Simulation summary

At the hybrid DFT (HSE06) level, the Sc-Au-Hg compound ScAuHg (space group P4/mmm) shows a calculated band-gap energy of 0.00 eV. According to hybrid DFT (HSE06), CuS2O7 (space group P-1) has a calculated band-gap energy of 4.00 eV. According to HSE06+D3, C2N2 (space group Pbca) (+2% biaxial strain in the (001) plane) has a calculated band-gap energy of 6.27 eV. According to v2-sregTM, GdVO3 (gadolinium vanadium oxide) (space group Pm-3m) (on the lattice of PrVO3) has a calculated band-gap energy of 0.00 eV. According to DFT (r2SCAN), the Ti-Zn-Pb compound Ti5ZnPb2 (space group I4/mmm) has a calculated band-gap energy of 0.00 eV. According to hybrid DFT (HSE06), Sr4Ca2SnGeS8 (space group C2/m) has a calculated band-gap energy of 2.49 eV. According to hybrid DFT (HSE06), the Ru-Rh-Ni compound Ru2Rh4Ni5 (space group P-1) has a calculated band-gap energy of 0.00 eV. According to HSE06+D3, ScSiS3 (space group P-31m) has a calculated band-gap energy of 1.99 eV. At the GAM level, RuCu6Pd2 (space group Immm) shows a calculated band-gap energy of 0.00 eV. According to hybrid DFT (HSE06), CsCl-type RhIn (space group Pm-3m) (+1% biaxial strain in the (110) plane, other dimensions held) has a calculated band-gap energy of 0.00 eV. At the DFT (LDA) level, C12H9NOS2 (space group P21/c) (at 2 GPa) shows a calculated band-gap energy of 2.50 eV. Measurements on ZnCu2GeS2Se2 (alloy, I-4) find a band gap of 1.69 eV (film, external quantum efficiency edge). At the hybrid DFT (HSE06) level, ZnCu2GeS2Se2 (space group Fmm2) shows a calculated band-gap energy of 1.17 eV. At the vdW-DF3-opt2 level, the Mg-Ta-Ru-Au compound MgTaRuAu (space group F-43m) shows a calculated band-gap energy of 0.00 eV. At the vdW-DF2 level, CaSiF6 (space group R-3) (+2% uniaxial strain along [0001], other dimensions held) shows a calculated band-gap energy of 7.12 eV. According to vdW-DF3-opt2, Sn3SeTe2 (space group P-3m1) has a calculated band-gap energy of 0.00 eV. According to hybrid DFT (HSE06), the Mn-Pd-Pt-Ni compound MnPd2PtNi4 (space group P4/mmm) has a calculated band-gap energy of 0.00 eV. According to PBEsol+SOC, VNbCo6 (space group P-6m2) has a calculated band-gap energy of 0.00 eV. At the HSEsol level, C12H4P2Se2 (space group P-1) (at 6 GPa) shows a calculated band-gap energy of 0.68 eV. According to DD-r2SCANH, CsBrF6 (space group R-3m) has a calculated band-gap energy of 7.77 eV. At the HISS level, TaRuCoNi (space group Pmmm) shows a calculated band-gap energy of 0.00 eV. At the hybrid DFT (HSE06) level, Ti2Nb3Ru5 (space group P4/mmm) (+4.5% shear strain between [001] and [110]) shows a calculated band-gap energy of 0.00 eV. According to rev-vdW-DF2, CuSnS3 (space group P21/m) has a calculated band-gap energy of 0.00 eV. According to hybrid DFT (HSE06), MnLiSbO (space group Pmma) has a calculated band-gap energy of 0.00 eV. At the HSE06+D3 level, C6H4BClF3NO2 (space group C2/c) shows a calculated band-gap energy of 5.09 eV.